Mg2CdSe2Te (space group Cmc21) was studied in r2SCAN, where its energy of formation equals -1.12 eV/atom.
Within HSE06, TiWNiCu (space group P4mm) (remark: doubtful) is found to have an energy of formation of 0.09 eV/atom.
Within rVV10, B7N4P3 (space group Cm) is found to have an energy of formation of -0.43 eV/atom.
Ba8AgAs5 (space group I-4) was studied in r2SCAN, where its energy of formation equals -1.24 eV/atom.
Cu3Ge (space group Pm-3m) was studied in r2SCAN, where its energy of formation equals 0.04 eV/atom.
Within HSE06, VGeSb (space group P4/nmm) (remark: doubtful: it includes the strain energy of another functional's geometry) is found to have an energy of formation of -0.24 eV/atom.
SrAsP2 (space group Cm) was studied in MACE-MPA-0 (machine-learned potential), where its energy of formation equals -0.63 eV/atom.
Li3In2 (space group R-3m) was studied in PET-OMat-S (machine-learned potential), where its energy of formation equals -0.32 eV/atom. Measurements on it find a formation enthalpy of -130.5 kJ/mol (298 K, solution calorimetry in liquid tin).
Hf2NbGa (space group P4/mmm) was studied in BEEF-vdW (remark: doubtful: it includes the strain energy of another functional's geometry), where its energy of formation equals -0.23 eV/atom.
Within HSE06, RhPd4 (space group R-3m) (remark: doubtful: it includes the strain energy of another functional's geometry) is found to have an energy of formation of 0.04 eV/atom.
YbNi4As2 (space group P42/mnm) was studied in r2SCAN, where its energy of formation equals -0.61 eV/atom.
Within HSE06, Hf2VCN2 (space group P3m1) (remark: doubtful: it includes the strain energy of another functional's geometry) is found to have an energy of formation of -1.31 eV/atom.
Hg3Zn3Se3STe2 (space group Cm) was studied in PBEsol, where its energy of formation equals -0.34 eV/atom.
KNa2Au3As2 (space group R-3m) was studied in LDA, where its energy of formation equals -0.41 eV/atom.
Within r2SCAN, C14 Laves phase KAg2 is found to have an energy of formation of 0.01 eV/atom.
Li2CuPS4 (space group Aem2) was studied in PET-OMat-S+D3(BJ) (machine-learned potential), where its energy of formation equals -0.82 eV/atom.
Within SevenNet-l3i5 (machine-learned potential), AgAuCu2In8 (space group I4/mmm) is found to have an energy of formation of -0.07 eV/atom.
La2CuAl6Si4 (space group R-3m) was studied in r2SCAN, where its energy of formation equals -0.41 eV/atom.
Within PET-MAD-S 1.6 (machine-learned potential), GaB2N3 (space group Amm2) (remark: doubtful: it includes the strain energy of another functional's geometry) is found to have an energy of formation of -0.95 eV/atom.
Nb6Mo5Ru (space group Immm) was studied in rev-vdW-DF2 (remark: doubtful: it includes the strain energy of another functional's geometry), where its energy of formation equals -0.18 eV/atom.
Mn6SiGeC2 (space group I-42m) was studied in HSE06 (remark: doubtful), where its energy of formation equals 0.07 eV/atom.
Within LDA, V5Pd7 (space group C2/m) (remark: doubtful: it includes the strain energy of another functional's geometry) is found to have an energy of formation of -0.24 eV/atom.
Within SevenNet-l3i5 (machine-learned potential), wolframite-type ScNbO4 (space group P2/c) is found to have an energy of formation of -3.01 eV/atom.
Pb3Sn2S3Se2 (space group I4mm) was studied in r²SCAN+rVV10, where its energy of formation equals -0.60 eV/atom.